compound & space group & system & functional & remark & result & lab value \\
\hline
ordered Sn$_{0.75}$Si$_{0.25}$ & P-4m2 & +0.8% [110] uniaxial strain & PET-OMAD-S (machine-learned potential) & - & energy relative to the unstrained cell 0.246 meV/atom; uniaxial stress, positive in tension 0.318 GPa & - \\
cubic PbTiO$_3$ & - & - & PET-OMat-S (machine-learned potential) & - & bulk modulus 170 GPa & PbTiO3 (tetragonal perovskite, P4mm): bulk modulus = 88 GPa (single crystal, Brillouin light scattering) \\
Ti$_2$CuAl & P4/mmm & - & PBEsol & - & formation energy -0.24 eV/atom & - \\
Ba$_3$SnTi$_2$O$_9$ & P4/mmm & +1% (100) biaxial strain, out-of-plane dimension fixed & PBE0+D3(BJ)-ATM & - & calculated smallest direct gap 4.049 eV & - \\
YScSi$_2$O$_7$ & C2 & biaxially strained by +2.4% in the (001) plane & r²SCAN & doubtful: two programs disagree under PBEsol & hole mass (harmonic mean over directions) 2.169 m_e & - \\
CdZnTe2 & R3m & - & PBE & - & volume 32.8 Å³/atom & - \\
GaAlBN$_3$ & Cm & - & LDA & - & mean electron effective mass 0.37 m_e & - \\
ordered In$_{0.75}$Ga$_{0.25}$Te$_{0.25}$Se$_{0.75}$ & P3m1 & under 0.5 GPa & PET-OMat-S+D3(BJ) (machine-learned potential) & without LO-TO splitting & highest zone-center phonon frequency 249 cm-1 & - \\
La2NiO4 & I4/mmm & - & PBE & - & density of states within about 0.2 eV of the Fermi level 0.358 states/eV per atom; spin polarisation near the Fermi level -73.25 %; largest spin moment on one atom 0.922 μB & La2NiO4 (phase not stated): ordered moment = 1.68 μB (for Ni, neutron diffraction) \\
B$_3$PAs$_2$ & Imm2 & biaxially strained by +2.4% in the (100) plane & PET-MAD-S 1.6 (machine-learned potential) & without LO-TO splitting & highest zone-center phonon frequency 711 cm-1 & - \\
Fe$_9$Pt$_2$Ge & Cmmm & - & PBE & - & longest distance from Pt to its first shell of neighbours 2.660 Å & - \\
wurtzite CdS & P63mc & - & Stillinger-Weber (force field) & - & volume 24.8 Å³/atom & volume = 25.12 Å³/atom (diffraction) \\
TiPtS2Se2 & P3m1 & on the lattice of SnPtS2Se2 & rev-vdW-DF2 & doubtful & density of states within about 0.2 eV of the Fermi level 0.263 states/eV per atom & - \\
R-Nb$_2$O$_5$ & - & +1.5% [010] uniaxial strain & PBEsol & - & lattice constant a 12.77 Å; lattice constant b 3.880 Å; lattice constant c 3.954 Å; density 4.507 g/cm³; mean distance to the nearest neighbour 1.865 Å; shortest distance from Nb to its first shell of neighbours 1.786 Å & unstrained Nb2O5 (phase not stated): density = 4.55 g/cm³ \\
Au$_4$Ag$_5$In$_3$ & P3m1 & - & PET-OMat-S (machine-learned potential) & - & volume 19.0 Å³/atom & - \\
ordered Ba$_{0.5}$Sr$_{0.5}$ZrO$_3$ & Pmm2 & uniaxial strain ∥ [001]: +2.4%, transverse dimensions constant & LDA & - & energy relative to the unstrained cell 5.793 meV/atom; uniaxial stress, positive in tension 5.443 GPa & - \\
ordered Ga$_{0.75}$Al$_{0.25}$P$_{0.75}$As$_{0.25}$ & Amm2 & +1.2% [100] uniaxial strain & RPBE+D3 & - & calculated smallest direct gap 1.331 eV & - \\
NbW$_2$Ge$_6$ & C222 & - & PBEsol & - & volume 15.2 Å³/atom & - \\
fergusonite LaNbO$_4$ & C2/c & biaxially strained by +1% in the (010) plane & PBEsol & - & energy relative to the unstrained cell 2.141 meV/atom; mean in-plane stress, positive in tension 2.592 GPa & - \\
TiSiC$_2$ & Ima2 & - & PBEsol & - & density 3.578 g/cm³; mean distance to the nearest neighbour 1.926 Å; lattice constant a 6.378 Å; lattice constant b 6.508 Å; lattice constant c 8.942 Å & - \\
WTi$_3$Si$_2$V$_2$ & Pm & - & MACE-MPA-0 (machine-learned potential) & doubtful & volume 14.7 Å³/atom & - \\
YInN2 & P4/mmm & +2% uniaxial strain along [110] & PW91 & - & calculated band gap 0.00 eV & - \\
Mg$_2$ZnO$_3$ & Pmmm & - & GW (G0W0 from PBE) & - & calculated smallest direct gap 4.601 eV & - \\
CdMgHg2STe3 & Aem2 & - & HSE06 & - & calculated band gap 0.86 eV & - \\
Ba2LaCu3O7 & Pmmm & +1% uniaxial strain along [001] & PBEsol & doubtful & density of states within about 0.4 eV of the Fermi level 0.336 states/eV per atom; uniaxial stress, positive in tension 1.350 GPa & - \\
rock-salt MgSe & - & - & PBEsol & - & volume 20.2 Å³/atom & - \\
BiIn2GaO6 & R3 & - & r²SCAN & - & bulk modulus 169 GPa & - \\
Sn5Ge3O8 & Cm & - & LDA & - & calculated band gap 0.82 eV & - \\
Hf$_2$TiC$_3$ & Immm & lattice fixed to that of Hf$_2$ZrC$_3$ & PBEsol & - & mean distance to the nearest neighbour 2.295 Å; mean distance from the Ti site to its 6 nearest neighbours 2.292 Å & - \\
TaSiC2 & Pmm2 & - & PBE & - & density of states within about 0.2 eV of the Fermi level 0.355 states/eV per atom; mean Fermi velocity 3.796 10⁵ m/s & - \\
B$_4$N$_3$P & Pmm2 & +1.2% [010] uniaxial strain & PBEsol & - & longest distance from N to its first shell of neighbours 1.665 Å; mean transverse strain -0.192 % & - \\
ordered Si$_{0.5}$Ge$_{0.5}$ & C2/m & - & PBE & doubtful & mean electron effective mass 0.29 m_e & - \\